r2SCAN meta-GGA gives RbTaB2O6 (space group R-3, #148) an E_form of -2.77 eV per atom.
Experimentally, LaOCl (P4/nmm) has a density of 5.41 g/cm³. HSE06 hybrid DFT predicts that tetragonal LaOCl (space group P4/nmm, #129) has a calculated minimum direct energy gap of 5.77 eV, a crystal density of 5.38 g cm⁻³ and an energy above the convex hull of competing phases of -191 meV atom⁻¹.
r²SCAN+rVV10 gives SrTe2 (space group I4/mcm, #140) an E_form of -1.35 eV per atom.
r2SCAN meta-GGA gives Zn3OsLi2 (space group P-3m1, #164) a shear modulus of 36 GPa and an elastic modulus of 95 GPa.
r2SCAN meta-GGA predicts that EuBa3O3Cl3 (space group R3, #146) (remark: the magnetic order is undecided) has a maximum local magnetic moment of 5.92 μB, a magnetic polarization J of 0.27 T and a min(E_non-FM) − E_FM of 0.0 meV per magnetic atom.
r2SCAN meta-GGA predicts that BaCu2O2 (space group I41/amd) has a shear modulus of 23 GPa and an elastic modulus of 62 GPa.
HSE06 hybrid DFT predicts that TiCs2Cl4 (space group Cmcm, #63) has a calculated minimum direct energy gap of 2.68 eV and a crystal density of 3.18 g cm⁻³.
r2SCAN meta-GGA gives TlPF6Ar2 (space group Fm-3m, #225) a net spin moment of 0.00 μB per atom.
As measured, NOF (solid) has a density of 1.719 g/cm³ (solid, below melting point). HSE06+D3 gives NOF (space group Pnma, #62) a calculated minimum direct energy gap of 5.34 eV, a crystal density of 1.54 g cm⁻³ and an energy above the convex hull of competing phases of 15 meV atom⁻¹.
r²SCAN+U gives MoFe3Li3O8 (space group R-3m, #166) a crystal density of 4.51 g cm⁻³ and an energy above the convex hull of competing phases of 98 meV atom⁻¹.
r2SCAN meta-GGA predicts that VMgAgF6 (space group Imma, #74) has a V/N of 15.1 Å^3/atom.
In experiments on ScP (Fm-3m), the band gap is 1.1 eV (p to d gap). In experiments on ScP (NaCl type, Fm-3m), the density is 3.365 g/cm³ (powder, x-ray density). r²SCANh gives ScP (space group F-43m, #216) a calculated minimum direct energy gap of 2.48 eV and a crystal density of 2.43 g cm⁻³.
r2SCAN meta-GGA predicts that ZnFe (space group P4/mmm, #123) has a net spin moment of 1.26 μB per atom.
r2SCAN meta-GGA predicts that Ba2CdUO6 (space group Fm-3m) has a V/N of 16.2 Å^3/atom.
Measurements on RhZnSr3O6 (R-3c) find a volume of 13.48 Å³/atom (diffraction). r2SCAN meta-GGA predicts that RhZnSr3O6 (space group R-3c, #167) has a V/N of 13.4 Å^3/atom.
r²SCAN+rVV10 predicts that BeRbB3O6 (space group P1, #1) has a net spin moment of 0.00 μB per atom.